Within GGA-PBE, Al6WTi (No. 123) (-2.4% biaxial strain parallel to (001)) is found to have a volume of 14.8 Å³/atom.
MnVN2Br2 (P-6m2) (+1.5% biaxial strain in the (0001) plane) was studied in rev-vdW-DF2, where its volume equals 17.5 Å³/atom.
Pb2ZrSnO6 (Pmm2) was studied in GGA-PBE, where its volume equals 14.6 Å³/atom.
Within SevenNet-0 (machine-learned potential), NbTl3Se4 (No. 217) (+2% biaxial strain parallel to (110)) is found to have a volume of 32.7 Å³/atom.
Within GGA-PBEsol, ordered Si0.5Ge0.5 (No. 8) (uniaxial strain ε = +3% along [100]) is found to have a volume of 23.5 Å³/atom.
Within GGA-PBE, PrNi4Ge2 (P42/mnm) is found to have a volume of 14.8 Å³/atom.
Ga4PN3 (No. 215) (5 GPa) was studied in GFN1-xTB (tight binding), where its volume equals 14.5 Å³/atom.
Within PET-OMat-S (machine-learned potential), ordered ZnS0.5Se0.5 (No. 160) is found to have a volume of 21.9 Å³/atom.
Within GGA-PBEsol, TaSi2 (Fm-3m) is found to have a volume of 17.9 Å³/atom. In the lab, TaSi2 (P6422) shows a volume of 14.47 Å³/atom (diffraction).
Within PET-OMAD-S+D3(BJ) (machine-learned potential), AlScYN3 (No. 156) is found to have a volume of 10.9 Å³/atom.
Within DFT-LDA, Al2GaIn3P6 (No. 156) is found to have a volume of 22.4 Å³/atom.
Cu3Au-type InPt3 (-0.8% biaxial strain parallel to (111)) was studied in SevenNet-l3i5 (machine-learned potential), where its volume equals 16.5 Å³/atom. Experimentally, unstrained InPt3 (Pm-3m) has a volume of 15.86 Å³/atom (diffraction).
Within PET-MAD-S 1.6+D3(BJ) (machine-learned potential), antifluorite Mg2Sn (Fm-3m) is found to have a volume of 25.1 Å³/atom. As measured, it has a volume of 25.80 Å³/atom (diffraction).
Within rigid-ion Morse (force field), ordered Mg0.75Zn0.25O (No. 221) (-0.8% biaxial strain parallel to (001)) is found to have a volume of 9.3 Å³/atom.
In4Sr (No. 139) was studied in SevenNet-0 (machine-learned potential), where its volume equals 30.2 Å³/atom.
Pb3STe2 (No. 139) was studied in PET-OMat-S (machine-learned potential), where its volume equals 32.8 Å³/atom.
Within PBE+U, FeAgF4 (No. 14) is found to have a volume of 14.5 Å³/atom.
Within GGA-PBEsol, Cd3Pd3P2 (No. 6) is found to have a volume of 17.4 Å³/atom.
Within r²SCAN, WSiC2 (P3m1) (P3m1 order with 12% unlike pairs) is found to have a volume of 11.6 Å³/atom.
cubic SnBaO3 (No. 221) was studied in optB88-vdW, where its volume equals 14.7 Å³/atom. Experiment gives it a volume of 13.87 Å³/atom (diffraction).
Within DFT-LDA, WVO5 (No. 107) is found to have a volume of 15.9 Å³/atom.
AlSi2O6 (No. 21) (-1% biaxial strain parallel to (001)) was studied in GGA-PBEsol, where its volume equals 15.0 Å³/atom.
Within GGA-PBEsol, Hf2GeO6 (Immm) is found to have a volume of 10.2 Å³/atom.
GaInNAs (No. 6) was studied in GGA-PBE, where its volume equals 19.6 Å³/atom.
Within GGA-PBE, CuPt-ordered GaAlAs2 (R3m) (+1.5% uniaxial strain along [1-100]) is found to have a volume of 24.0 Å³/atom.
Within GGA-PBE, InLuO3 (No. 194) is found to have a volume of 13.9 Å³/atom.
Within r²SCAN, antifluorite Na2Se is found to have a volume of 25.9 Å³/atom. In experiments on it, the volume is 26.31 Å³/atom (diffraction).
ZnSc2Si (No. 123) was studied in GGA-PBEsol, where its volume equals 17.6 Å³/atom.
MnAgKS2 (No. 119) was studied in PET-OMat-S (machine-learned potential) (remark: not the ground state), where its volume equals 23.5 Å³/atom.
MoSiC2 (Pm) (Pm order with 50% unlike pairs) was studied in r²SCAN, where its volume equals 11.6 Å³/atom.
Within r²SCAN, InCu (No. 74) is found to have a volume of 17.7 Å³/atom.
Within GGA-PBEsol, HfZr3O8 (P-4m2) (-2.4% uniaxial strain along [001]) is found to have a volume of 10.8 Å³/atom.